Computed values

When Mg5Ni2Si4 [C2/m] is calculated with r²SCAN, the calculated E_gap is 0.00 eV.
When LiSnP3O9 [No. 2] is calculated with DD-r2SCANH with spin-orbit coupling, the calculated E_gap is 6.93 eV.
When AcPtP [No. 109] is calculated with r²SCAN, the calculated E_gap is 0.00 eV.
We ran HSE on Ca3AsCl3 [No. 221] and found that its calculated E_gap is 2.73 eV.
We ran rev-vdW-DF2 on SrAuI [No. 166] and found that its calculated E_gap is 0.00 eV.
We ran HSE on TlBiSb2O8 [No. 5] and found that its calculated E_gap is 2.48 eV.
When Hg3(BO3)2 [No. 167] is calculated with HSE, the calculated E_gap is 4.07 eV.
When ReTeS [F-43m] is calculated with HSE, the calculated E_gap is 0.57 eV.
When RbAlMo2O8 [No. 164] is calculated with DD-r2SCANH with spin-orbit coupling, the calculated E_gap is 7.34 eV.
When VMn [No. 129] is calculated with GGA-PBE, the calculated E_gap is 0.00 eV.
Experimentally, CuBS2 (I-42d) has an optical gap of 3.61 eV (at an unstated temperature, by diffuse reflectance, on a powder). We ran HSE on chalcopyrite CuBS2 and found that its calculated E_gap is 2.76 eV.
Measurements on LaSF (P4/nmm) find an optical gap of 3.0 eV (tetragonal, PbFCl type, diffuse reflectance). We ran DD-r2SCANH with spin-orbit coupling on PbFCl-type LaSF and found that its calculated E_gap is 2.95 eV.
We ran HSE on LiCd7PdRh15O32 [Cm] and found that its calculated E_gap is 1.60 eV.
We ran GGA-PBE on V7Pt [No. 139] and found that its calculated E_gap is 0.00 eV.
When ZrBrCl [No. 164] is calculated with HSE, the calculated E_gap is 1.24 eV.
We ran r²SCAN on delafossite SmCuO2 (remark: 4f levels left out) and found that its calculated E_gap is 2.77 eV.
Experimentally, SrCl2 (Fm-3m) has a band gap of 7.5 eV. We ran r2SCAN+rVV10 on SrCl2 [No. 129] and found that its calculated E_gap is 4.97 eV.
When PtCdSi [No. 216] is calculated with r²SCAN, the calculated E_gap is 0.00 eV.
When ordered Na0.5Li0.5BaH3 [No. 225] is calculated with an optimally tuned hybrid with spin-orbit coupling, the calculated E_gap is 4.06 eV.
When half-Heusler TiPtSn is calculated with HSE, the calculated E_gap is 1.33 eV.
When Ba3Mg6Bi5Sb [P3m1] is calculated with HSE, the calculated E_gap is 1.21 eV.
When YAH (YAlO3) is calculated with TASK, the calculated E_gap is 5.85 eV.
When SrGeTeO6 [P312] is calculated with HSE, the calculated E_gap is 5.19 eV.
When FeSb [No. 63] is calculated with r²SCAN, the calculated E_gap is 0.00 eV.
We ran r²SCAN on double perovskite Ca2ScTaO6 and found that its calculated E_gap is 4.34 eV.
We ran r²SCAN on HfCu4In [No. 186] and found that its calculated E_gap is 0.00 eV.
When InSnF3 [No. 19] is calculated with HSE, the calculated E_gap is 2.74 eV.
We ran r²SCAN on ZnAl2Te4 [No. 7] and found that its calculated E_gap is 2.17 eV.
We ran HSE on BaCu2O2 [I41/amd] and found that its calculated E_gap is 2.60 eV.
As measured, Ca2Si (Pnma) has a band gap of 0.9 eV (298 K). When orthorhombic Ca2Si [Pnma] is calculated with HSE, the calculated E_gap is 0.71 eV.
When Zr2Ru3Sb2 [No. 160] is calculated with r2SCAN+rVV10, the calculated E_gap is 0.79 eV.
When Y3PdAg2In3 [P-6] is calculated with r²SCAN, the calculated E_gap is 0.00 eV.